Simulation summary

formula, space group, system, functional, remark, result, expt.
monoclinic Pb3MoO6, "C2/m, monoclinic", biaxially strained by -3% in the (001) plane, MS2, -, "calculated direct gap Eg,dir 0.983 eV", -
RbGdSeS, P2/m, -, SevenNet-l3i5+D3(BJ) (machine-learned potential), -, bulk modulus 40 GPa, -
orthorhombic Fe2TlTe3, "Cmcm, orthorhombic", spin-parallel state, HSEsol, -, maximum local spin moment 2.949 Bohr magnetons, -
tetragonal Al2Co5Ni, "I4/mmm, tetragonal", -, BEEF-vdW, -, mean density of states in a window of roughly ±0.2 eV centred on EF 1.338 states/eV per atom; electron spin polarization in an energy window around EF -83.90 %; maximum local spin moment 1.383 Bohr magnetons, -
In5Ga3As8, C2/m, -, OFR2, doubtful, mean density of states in a window of roughly ±0.4 eV centred on EF 0.491 states/eV per atom, -
Zr5Mo, Cmmm, at 16 GPa, r2SCAN meta-GGA, -, mean density of states in a window of roughly ±0.2 eV centred on EF 1.132 states/eV per atom, -
As4Se5, P21/m, -, PET-OMat-S+D3(BJ) (machine-learned potential), -, GH 8.98 GPa; E_VRH 22.47 GPa; ν_VRH 0.251, -
cubic NaTlGeF6, "F-43m, cubic", -, PET-MAD-S 1.6 (machine-learned potential), -, lowest zone-centre optic mode frequency (negative when imaginary) 73.92 1/cm, -
monoclinic Rb2PbSn2Se4, "C2/m, monoclinic", -, DFT-LDA, -, "calculated direct gap Eg,dir 0.733 eV", -
CsMnBr3, P63/mmc, +2% biaxial strain in the (0001) plane, HSE06 hybrid DFT, not the ground state, calculated bandgap 3.59 eV, -
cubic LiNbFeSn, "F-43m, cubic", -, HSE06 hybrid DFT, -, calculated bandgap 1.23 eV, -
tetragonal ordered Mg0.4Hg0.6Te, "I-4m2, tetragonal", -, DFT (PBEsol), -, lowest zone-centre optic mode frequency (negative when imaginary) 20.23 1/cm, -
Ca2LuPd7P3, I-4m2, -, r2SCAN meta-GGA, -, bulk modulus 126 GPa, -
orthorhombic Ag2AlF5, "Immm, orthorhombic", -, PET-MAD-S 1.6 (machine-learned potential), -, lowest zone-centre optic mode frequency (negative when imaginary) 80.14 1/cm, -
D019 Ti3Sn, P63/mmc, -1% biaxial strain in the (0001) plane, r2SCAN meta-GGA, -, ΔE vs. the undeformed cell 3.253 meV per atom; mean biaxial stress (tension positive) -2.699 GPa, -
orthorhombic Ni3GeSe4, "Pmm2, orthorhombic", -, MACE-MPA-0 (machine-learned potential), -, energy relative to the I-42m ordering 23.66 meV per atom, -
InB3N2As2, Pmm2, -, rev-vdW-DF2, doubtful: the gap is so narrow that the bands may be inverted, electron band mass 0.08 m_0, -
WInOBr4, C2/m, -3% biaxial strain in the (100) plane, optB88-vdW, -, calculated bandgap 0.00 eV, -
rutile GeO2, "P42/mnm, tetragonal", -, HSE06 hybrid DFT, -, calculated bandgap 3.82 eV, "optical gap = 5.35 eV (rutile, direct-allowed transition)"
tetragonal SiO2, "I41/amd, tetragonal", -, DFT (PBEsol), -, cell volume per atom 8.7 Å³ per atom, SiO2 (P3121): volume = 12.62 Å³/atom (diffraction)
chalcopyrite MgSiAs2, -, -, GW (G0W0@r2SCAN), -, "calculated direct gap Eg,dir 1.885 eV; median optical transition energy 4.930 eV", band gap = 1.83 eV
Cu3Au-type TaIr3, -, -, DFT (PBEsol), -, mean density of states in a window of roughly ±0.2 eV centred on EF 0.368 states/eV per atom; mean Fermi speed 6.056 10⁵ m/s; GH 226.7 GPa; E_VRH 561.0 GPa; elastic modulus C11 579.5 GPa; elastic modulus C12 244.4 GPa, -
orthorhombic Au2ZnSiSe4, "Pmn21, orthorhombic", -, HSE06 hybrid DFT, -, calculated bandgap 1.81 eV, -
Sc2Rh4Pd2B, I4/mmm, -, DFT-LDA, -, calculated bandgap 0.00 eV, -
orthorhombic ordered PbS0.25Se0.5Te0.25, "Imma, orthorhombic", "Imma chemical order, 62% hetero-pairs", HLE16, -, electron band mass 0.23 m_0, -
hexagonal Sb2O3, "P63mc, hexagonal", under 4 GPa, DFT (PBEsol), -, calculated bandgap 0.77 eV, "Sb2O3 (senarmontite, Fd-3m) at ambient pressure: band gap = 4.2 eV"
A15 Mo3Pt, -, under 10 GPa, r2SCAN meta-GGA, -, lattice parameter a 4.936 angstrom; density ρ 13.34 g/cc; average distance from each atom to its closest neighbor 2.541 angstrom; distance from platinum to the closest atom in its first coordination shell 2.759 angstrom; distance from Pt to its farthest first-shell neighbor 2.759 angstrom; change in cell volume -3.246 %, Mo3Pt (Pm-3n) at ambient pressure: a = 4.987 Å (diffraction)
tetragonal Hf4FeZn3, "P4/mmm, tetragonal", ferromagnetic, HSE12s, -, mean density of states in a window of roughly ±0.4 eV centred on EF 0.477 states/eV per atom; electron spin polarization in an energy window around EF 6.56 %; maximum local spin moment 3.331 Bohr magnetons, -
Ni2MnSb, Pm-3m, -2.4% biaxial strain in the (001) plane, DFT (PBEsol), -, density ρ 8.940 g/cc; average distance from each atom to its closest neighbor 2.518 angstrom; distance from nickel to the closest atom in its first coordination shell 2.421 angstrom; distance from Ni to its farthest first-shell neighbor 2.887 angstrom; (001) out-of-plane strain 3.787 %, -
trigonal ZrHfSnTe6, "P3m1, trigonal", -, r2SCAN+rVV10, -, elastic modulus C33 29.47 GPa; elastic modulus C44 9.08 GPa; ν_VRH 0.251, -
orthorhombic AgYPo2, "Imma, orthorhombic", -, r2SCAN meta-GGA, -, density ρ 8.153 g/cc; average distance from each atom to its closest neighbor 3.133 angstrom; lattice parameter a 8.944 angstrom; b-axis lattice constant 12.65 angstrom; unit cell dimension c 8.850 angstrom, -
monoclinic TiMnO4, "P21/c, monoclinic", -, r2SCAN meta-GGA, -, hole conductivity effective mass (directional harmonic mean) 2.005 m_0; maximum local spin moment 2.744 Bohr magnetons, -